titanium(IV) oxide(B) (No. 12) by MACE-MPA-0+D3(BJ) (machine-learned potential) → ΔHf -3.22 eV atom⁻¹; vs experiment: TiO2 (phase not stated): formation enthalpy = -944.7 kJ/mol (298 K)
L12 Ni₃Fe by PBEsol → electronic DOS in a window of about ±0.2 eV centered on the Fermi energy 0.757 states/eV per atom, spin polarisation near the Fermi level -58.88 %, polycrystalline shear modulus in the Voigt-Reuss-Hill approximation 107.2 GPa, isotropic Young's modulus in the Voigt–Reuss–Hill (VRH) scheme 277.2 GPa, single-crystal elastic constant C11 314.0 GPa, single-crystal elastic constant C12 178.0 GPa; vs experiment: C11 = 250.8 GPa (rectangular parallelepiped resonance), C12 = 148 GPa (298 K)
intermetallic PdAl (No. 166) by PBEsol → bulk modulus B 158 GPa
Ga2CS (R3m) by PBEsol → atomic volume 16.3 A^3/atom
TiWCN (No. 160), pressure: 12 GPa by PBEsol → electronic DOS in a window of about ±0.2 eV centered on the Fermi energy 0.329 states/eV per atom, average vF 6.424 10⁵ m/s
potassium cadmium antimonide (KCdSb) (No. 129) by r2SCAN+D4 → polycrystalline shear modulus in the Voigt-Reuss-Hill approximation 14.00 GPa, isotropic Young's modulus in the Voigt–Reuss–Hill (VRH) scheme 35.72 GPa, single-crystal elastic constant C11 56.25 GPa, single-crystal elastic constant C12 12.38 GPa, single-crystal elastic constant C13 15.72 GPa, single-crystal elastic constant C33 40.49 GPa
tantalum iron sulfide (Ta₃FeS₆) (No. 182), uniaxial strain ε = -1.5% along [0001] by PET-OMat-S (machine-learned potential) → atomic volume 16.5 A^3/atom
hafnium vanadium titanium silicide (HfVTi₂Si₄) (No. 25) by PBEsol (remark: doubtful: it includes the strain energy of another functional's geometry) → ΔHf -0.51 eV atom⁻¹
SbB₂N₃ (No. 194) by HSE06 → theoretical bandgap energy 0.00 eV
calcium titanium tin oxide (Ca₂TiSnO₆) (No. 87) by rigid-ion Morse (force field) (remark: without LO-TO splitting) → highest phonon wavenumber at q = 0 (without LO–TO splitting) 889 cm-1
hafnium niobium nitride (Hf₅Nb₃N₈) (No. 10) by PET-OMAD-S (machine-learned potential) → minimum optical phonon frequency ω_min at the Γ point (imaginary modes negative) -81.45 cm-1
zirconium tin hydride (ZrSnH₄) (No. 166) by MACE-MPA-0 (machine-learned potential) → bulk modulus B 96 GPa
niobium molybdenum oxide (NbMoO₄), two-dimensional structure, +3.6% equibiaxial in-plane strain by PBEsol → theoretical bandgap energy 0.00 eV
hafnium tin oxide (HfSn₃O₈) (No. 65) by PBEsol → atomic volume 10.9 A^3/atom
rubidium silver bromide (RbAgBr₂) (No. 164) by LDA → theoretical Eg^dir 1.936 eV
bismuth ruthenium aluminum oxide (Bi₂RuAlO₆) (No. 87) by PBE → ΔHf -1.38 eV atom⁻¹
Li2Ga (P-62m), on the lattice of Ag2Ga by PBE → density of states at the Fermi level 0.397 states/eV per atom
KLaHfTiO6 (F-43m), at 4 GPa by PET-OMAD-S (machine-learned potential) → atomic volume 12.5 A^3/atom
Zn₆S₅Te (No. 8), uniaxial strain ε = -1% along [100] by Stillinger-Weber (force field) → atomic volume 21.3 A^3/atom
NiSbS₃ (No. 12) by rev-vdW-DF2 → D_calc 4.769 g cm⁻³, mean NN distance 2.357 Å, lattice constant a 6.648 Å, b-axis lattice constant 10.60 Å, unit-cell parameter c 5.991 Å, conventional unit cell angle β 114.1 °
ordered Hf₀.₅Zr₀.₅SnSe₄, two-dimensional structure, uniaxial Δa/a0 = -1.2%, with a the shortest lattice vector by PBEsol (remark: doubtful) → energy difference ΔE with respect to the unstrained lattice 1.323 meV/atom
vanadium iridium oxide (V₂Ir₂O₇) (No. 227) by PBE+U → atomic volume 10.7 A^3/atom
ScInAlGaN4 (Imma), +1.6% biaxial strain in the (010) plane by LDA (VWN) → theoretical bandgap energy 1.65 eV
hafnium chromium nitride (HfCrN₂) (No. 156), same cell size and shape as HfWN₂ by PBEsol → theoretical bandgap energy 0.00 eV
gallium indium nitride (Ga₂InN₃) (No. 12) by PBEsol → atomic volume 10.6 A^3/atom
1T-TaSe2 (P-3m1), -0.75% biaxial strain in the (0001) plane by LDA → theoretical bandgap energy 0.00 eV; vs experiment: unstrained TaSe2 (2H, P63/mmc): band gap = 0 eV (a metal, no gap)
argutite (germanium(IV) oxide) by WC → theoretical bandgap energy 1.54 eV; vs experiment: band gap = 4.68 eV (rutile, 10 K, optical absorption)
W₃SnSSe₇ (No. 156), -0.8% (0001) biaxial strain by PBE+D3(BJ) → atomic volume 20.3 A^3/atom
rutile-type silicon(IV) oxide by PBE → atomic volume 8.1 A^3/atom; vs experiment: volume = 7.75 Å³/atom (diffraction)
LiSbS₃ (No. 161) by HSE06@PBE → theoretical Eg^dir 1.249 eV
Sn8C7Ge (P3m1), +1.6% biaxial strain in the (0001) plane, other dimensions held by r2SCAN → electronic DOS in a window of about ±0.4 eV centered on the Fermi energy 0.115 states/eV per atom
YLiOTe (No. 156) by MACE-MPA-0 (machine-learned potential) (remark: without LO-TO splitting) → highest phonon wavenumber at q = 0 (without LO–TO splitting) 440 cm-1